Computed values

When CoPt (P4/mmm) is measured, the ordered moment is 1.7 μB (for Co, on a powder). When L10 CoPt is calculated with GGA-PBEsol, the second-order elastic constant C12 is 112.2 GPa, the second-order elastic constant C13 is 182.7 GPa, the second-order elastic constant C33 is 350.2 GPa, the second-order elastic constant C44 is 151.0 GPa, the maximum site-projected spin moment is 1.873 μ_B and the Poisson's ratio (Hill) is 0.285.

As measured, TiAu (Pmma) has an ordered moment of 0.15 μB (for Ti, at 2 K, by neutron diffraction, on a polycrystal). We ran r²SCAN on TiAu (space group Pm-3m, no. 221) (at the lattice parameters of TiZn) and found that its second-order elastic constant C12 is 255.7 GPa, its second-order elastic constant C44 is 117.7 GPa, its maximum site-projected spin moment is 0.773 μ_B and its Poisson's ratio (Hill) is 0.420.